Computed values

C10H22Cl4Se2Sn in C2/c, at 1 GPa; HSE06+D3; computed smallest direct gap 3.998 eV
intermetallic CoPd₂CuSn₄ in P3m1; PBEsol; energy of formation -0.30 eV/atom
MgHg2ZnTe4 in R3m; HSE06; computed band gap 0.93 eV
LuCuMgAs₂ (lutetium copper magnesium arsenide) in P3m1; PBEsol (remark: doubtful: the gap is so narrow that the bands may be inverted); mean electron mass 0.48 m_e
TiPt2S2Se4 in P3m1; r2SCAN+D3(BJ); volume 20.7 Å³/atom
FeCu3 in I4/mmm; HSE03; net moment 0.86 μB/atom
α-molybdic oxide; rev-vdW-DF2; volume 12.8 Å³/atom; vs expt.: volume 12.69 Å³/atom (diffraction)
Zn3N2 in Fmmm, -3.6% uniaxial strain along [001]; r²SCAN; density of states within about 0.2 eV of the Fermi level 0.049 states/eV per atom; uniaxial stress, positive in tension -11.91 GPa